Simulation summary

When unstrained PbO (P4/nmm) is measured, the smallest direct gap is 2.84 eV (300 K, optical absorption). HSE06+D3 gives massicot (lead(II) oxide) ([001] axis strained uniaxially by -1.6%) a computed minimum direct band gap of 3.458 eV, an E(ε) − E(0) of 1.455 meV atom⁻¹ and an applied uniaxial stress (σ > 0 for tension) of -1.385 GPa.

PBEsol predicts that a sheet of Sb$_{2}$SeS$_{2}$ (isotropic in-plane strain of +3%) has a computed minimum direct band gap of 0.902 eV.

r2SCAN+rVV10 predicts that Pb$_{3}$Sb$_{2}$O$_{8}$ [C2/m] ((001) biaxial strain, ε = +1.5%) has a computed minimum direct band gap of 2.570 eV.

HSE06 gives Ga$_{3}$B$_{2}$As$_{5}$ [Imm2] a computed minimum direct band gap of 1.396 eV.